First-principles data

formula & symmetry & functional & remark & ΔH$_{f}$ [eV/atom] & experiment \\
\hline
YB2C2 & P4/mbm & PET-OMAD-S (machine-learned potential) & - & -0.5 & - \\
InBNAs & R3m, rhombohedral & DFT-LDA & doubtful: it includes the strain energy of another functional's geometry & -0.2 & - \\
TiWC & P3m1 & PET-OMat-S (machine-learned potential) & - & -0.5 & - \\
A15 Ti$_{3}$Pt & - & DFT-LDA & - & -0.7 & - \\
AgPb$_{3}$ & Pm$\bar{3}$m, cubic & PET-OMAD-S (machine-learned potential) & - & 0.1 & - \\
TiTa$_{2}$C$_{3}$ & P$\bar{3}$m1, trigonal & PET-OMat-S (machine-learned potential) & - & -0.8 & - \\
SiC & P-6m2 & DFT (PBEsol) & - & 1.0 & SiC (phase not stated): formation enthalpy = -65.3 kJ/mol (298 K, marked uncertain) \\
TiSiC$_{2}$ & P3m1, trigonal & AM05 & doubtful: it includes the strain energy of another functional's geometry & -0.1 & - \\
IrPtNiAl$_{3}$ & P4mm, tetragonal & PET-OMat-S (machine-learned potential) & - & -0.8 & - \\
Mg$_{2}$FeH$_{6}$ & Fm$\bar{3}$m, cubic & r2SCAN meta-GGA & - & -0.3 & formation enthalpy = -232 kJ/mol (from the van 't Hoff equation) \\
KAsS$_{2}$ & R$\bar{3}$m, rhombohedral & PET-OMat-S (machine-learned potential) & - & -0.5 & - \\
La$_{2}$Bi & I4/mmm, tetragonal & DFT (PBEsol) & - & -0.8 & - \\